- hexagonal NiBNP in P-6m2, -1.2% biaxial strain in the (0001) plane: rev-vdW-DF2 cell parameter a 3.110 Å, lattice constant c 6.452 Å, ρ 3.516 g/cm3, average nearest-neighbor distance 1.796 Å, shortest P–X distance (X in the first shell) 1.796 Å, maximum distance from P to its first-shell neighbors 1.796 Å
- orthorhombic VNbO$_4$ in Cmmm, +0.5% biaxial strain in the (100) plane: PBE cell parameter a 6.613 Å, unit-cell edge length b 6.765 Å, lattice constant c 3.016 Å, ρ 5.115 g/cm3, average nearest-neighbor distance 2.003 Å, shortest Nb–X distance (X in the first shell) 2.004 Å
- 1T-HfSe$_2$ in P-3m1, -0.75% biaxial strain in the (0001) plane: PBE+D3(BJ) cell parameter a 3.687 Å, lattice constant c 6.084 Å, ρ 7.799 g/cm3, average nearest-neighbor distance 2.663 Å, shortest Hf–X distance (X in the first shell) 2.663 Å, maximum distance from Hf to its first-shell neighbors 2.663 Å; vs experiment: unstrained HfSe2 (CdI2 type, P-3m1): a = 3.748 Å; unstrained HfSe2 (P-3m1): density = 7.46 g/cm³
- tetragonal Mn$_3$Ru$_3$In$_2$C$_2$ in P-4m2: PBEsol cell parameter a 3.975 Å, lattice constant c 7.956 Å, ρ 9.535 g/cm3, average nearest-neighbor distance 2.134 Å
- tetragonal Rb$_3$Ca$_2$Cl$_7$ in I4/mmm: PBEsol cell parameter a 5.311 Å, lattice constant c 26.79 Å, ρ 2.570 g/cm3, average nearest-neighbor distance 2.832 Å, shortest Rb–X distance (X in the first shell) 3.177 Å, maximum distance from Rb to its first-shell neighbors 3.784 Å
- tetragonal Pt$_6$InBi in P4/mmm, -0.75% uniaxial strain along [001]: PBE cell parameter a 4.116 Å, lattice constant c 8.162 Å, ρ 17.95 g/cm3, average nearest-neighbor distance 2.864 Å, shortest Bi–X distance (X in the first shell) 2.910 Å, maximum distance from Bi to its first-shell neighbors 2.949 Å
- monoclinic ordered In$_{0.5}$Al$_{1.5}$O$_3$ in Cm: PBEsol cell parameter a 12.24 Å, unit-cell edge length b 3.047 Å, lattice constant c 5.826 Å, ρ 4.576 g/cm3, average nearest-neighbor distance 1.824 Å, lattice angle β of the conventional cell 103.0 deg
- orthorhombic TiTaAl$_4$ in Imma, +2.4% biaxial strain in the (100) plane: PBEsol cell parameter a 3.860 Å, unit-cell edge length b 4.028 Å, lattice constant c 24.94 Å, ρ 5.769 g/cm3, average nearest-neighbor distance 2.729 Å, shortest Ta–X distance (X in the first shell) 2.742 Å
- monoclinic AgAlTe$_2$ in Pm: PBEsol cell parameter a 7.412 Å, unit-cell edge length b 7.802 Å, lattice constant c 7.464 Å, ρ 6.012 g/cm3, average nearest-neighbor distance 2.704 Å, lattice angle β of the conventional cell 93.23 deg
- rhombohedral PbSiSe$_3$ in R3m, -1.6% biaxial strain in the (0001) plane: rev-vdW-DF2 cell parameter a 3.605 Å, lattice constant c 33.16 Å, ρ 6.304 g/cm3, average nearest-neighbor distance 2.618 Å, shortest Se–X distance (X in the first shell) 2.514 Å, maximum distance from Se to its first-shell neighbors 2.765 Å
- orthorhombic Ca$_3$Mn$_2$O$_7$ in Cmcm, -3.6% uniaxial strain along [001]: PBE cell parameter a 19.30 Å, unit-cell edge length b 5.450 Å, lattice constant c 5.100 Å, ρ 4.237 g/cm3, average nearest-neighbor distance 2.003 Å, shortest Ca–X distance (X in the first shell) 2.309 Å; vs experiment: Ca3Mn2O7 (Cmcm): a = 19.37, b = 5.27, c = 5.27 Å (diffraction, on the paper's own axes)
- tetragonal Ca2CuSbO4 in P4/mmm, tetragonal, at 5 GPa: PBE cell parameter a 4.130 Å, lattice constant c 6.209 Å, ρ 5.165 g/cm3, average nearest-neighbor distance 2.174 Å, shortest Sb–X distance (X in the first shell) 2.065 Å, maximum distance from Sb to its first-shell neighbors 2.065 Å
- Ta3NbO10 in Pm: PBEsol cell parameter a 6.790 Å, unit-cell edge length b 3.861 Å, lattice constant c 7.685 Å, ρ 6.840 g/cm3, average nearest-neighbor distance 1.931 Å, lattice angle β of the conventional cell 106.5 deg
- orthorhombic K$_7$MnAs$_4$ in Pmn2$_1$: PBE cell parameter a 10.37 Å, unit-cell edge length b 9.140 Å, lattice constant c 8.387 Å
- tetragonal NbP in I4$_1$md, +1% uniaxial strain along [001]: PBEsol cell parameter a 3.310 Å, lattice constant c 11.40 Å, ρ 6.588 g/cm3, average nearest-neighbor distance 2.523 Å, shortest Nb–X distance (X in the first shell) 2.523 Å, maximum distance from Nb to its first-shell neighbors 2.524 Å; vs experiment: unstrained NbP (non-centrosymmetric tetragonal, I41md): a = 3.335, c = 11.379 Å (300 K, powder XRD); unstrained NbP (tetragonal, I41md): density = 6.5 g/cm³ (298 K)
- orthorhombic ordered In$_{0.625}$Ga$_{0.375}$ in Pmmm: PBEsol cell parameter a 3.286 Å, unit-cell edge length b 4.187 Å, lattice constant c 13.20 Å, ρ 7.164 g/cm3, average nearest-neighbor distance 3.113 Å, shortest Ga–X distance (X in the first shell) 3.088 Å
- YFeNi4Se8 in F-43m, at 4.5 GPa: PBE cell parameter a 10.31 Å, ρ 6.133 g/cm3, average nearest-neighbor distance 2.422 Å, shortest Fe–X distance (X in the first shell) 2.406 Å, maximum distance from Fe to its first-shell neighbors 2.406 Å, change in cell volume -5.734 %
- rhombohedral Y$_2$Sc$_3$Al$_2$N$_7$ in R3m, +1% biaxial strain in the (0001) plane: PBEsol cell parameter a 3.203 Å, lattice constant c 54.02 Å, ρ 4.824 g/cm3, average nearest-neighbor distance 2.231 Å, shortest Y–X distance (X in the first shell) 2.346 Å, maximum distance from Y to its first-shell neighbors 2.354 Å
- rhombohedral In$_5$Cl$_9$ in R-3c, +2.4% biaxial strain in the (0001) plane: PBEsol cell parameter a 12.53 Å, lattice constant c 17.26 Å, ρ 3.792 g/cm3, average nearest-neighbor distance 2.647 Å, shortest Cl–X distance (X in the first shell) 2.432 Å, maximum distance from Cl to its first-shell neighbors 2.662 Å; vs experiment: unstrained In5Cl9 (R-3c): a = 12.343, c = 17.831 Å (diffraction)
- Ta$_3$AlC$_2$ MAX phase, +3% uniaxial strain along [0001]: LDA cell parameter a 3.045 Å, lattice constant c 19.58 Å, ρ 12.55 g/cm3, average nearest-neighbor distance 2.296 Å, shortest Ta–X distance (X in the first shell) 2.171 Å, maximum distance from Ta to its first-shell neighbors 2.203 Å; vs experiment: unstrained Ta3AlC2 (P63/mmc): a = 3.1, c = 19.2 Å (293 K, diffraction), density = 12.2 g/cm³ (theoretical density from lattice parameters)
- hexagonal ordered Ge$_{0.75}$Si$_{0.25}$ in P-6m2: r2SCAN cell parameter a 3.950 Å, lattice constant c 13.05 Å, ρ 4.634 g/cm3, average nearest-neighbor distance 2.412 Å, shortest Si–X distance (X in the first shell) 2.367 Å, maximum distance from Si to its first-shell neighbors 2.416 Å
- tetragonal NbNi$_{12}$In$_3$ in P4/mmm: PBE cell parameter a 3.714 Å, lattice constant c 14.87 Å
- SnGe2Si2 in Cm: r2SCAN cell parameter a 13.45 Å, unit-cell edge length b 4.064 Å, lattice constant c 9.971 Å, ρ 4.472 g/cm3, average nearest-neighbor distance 2.430 Å, lattice angle β of the conventional cell 119.3 deg
- hexagonal TiSiC$_2$ in P6$_3$mc, -3% biaxial strain in the (0001) plane: PBEsol cell parameter a 3.125 Å, lattice constant c 10.58 Å, ρ 3.710 g/cm3, average nearest-neighbor distance 1.901 Å, shortest Ti–X distance (X in the first shell) 1.954 Å, maximum distance from Ti to its first-shell neighbors 2.102 Å